Computed values

Calculations on Na2MgSe2 (Ibam) (-2.4% uniaxial strain along [001]) with DFT (PBEsol) yield a static k value of 12.9.
In the lab, LaOCl (P4/nmm) shows a static permittivity of 10.8 (nanostructure, along c). Calculations on tetragonal LaOCl (P4/nmm) (+1.5% biaxial strain in the (001) plane) with DFT (PBE) yield a static k value of 20.0.